HSE06 gives monoclinic NaCeP2Se6 (P21/c) a calculated VBM–CBM gap of 2.98 eV. LAK predicts that tetragonal CeRhIn5 (P4/mmm) has a bulk modulus B0 of 61 GPa. In the lab, it shows a bulk modulus of 82.5 GPa (tetragonal HoCoGa5 type, single crystal, 300 K, resonant ultrasound spectroscopy). PET-MAD (a learned potential that was trained on r²SCAN), at its own relaxed structure and not DFT's gives rock-salt CaS (Fm-3m) a formation enthalpy of -2.46 eV atom⁻¹. In the lab, it shows a formation enthalpy of -480 kJ/mol (298 K). r²SCAN+D3 gives hexagonal WC a volume per atom of 10.3 Å³ per atom. When WC (P-6m2) is measured, the volume is 10.32 Å³/atom (diffraction).